Simulation summary

When Ru4ZnSi3 (space group R-3m) is calculated with r2SCAN, the volume is 12.5 Å³/atom.

When Hf3Ta2CuSn3 (space group P6_3/mcm) is calculated with r2SCAN, the magnetic moment is 0.00 μB/atom.

We ran r2SCAN on MgTiO3 (magnesium titanate) (space group R-3c) and found that its volume is 10.2 Å³/atom. When MgTiO3 (R-3) is measured, the volume is 10.25 Å³/atom (diffraction).

When K2HfReO6 (space group Fm-3m) is calculated with r2SCAN+rVV10, the formation energy is -2.56 eV/atom.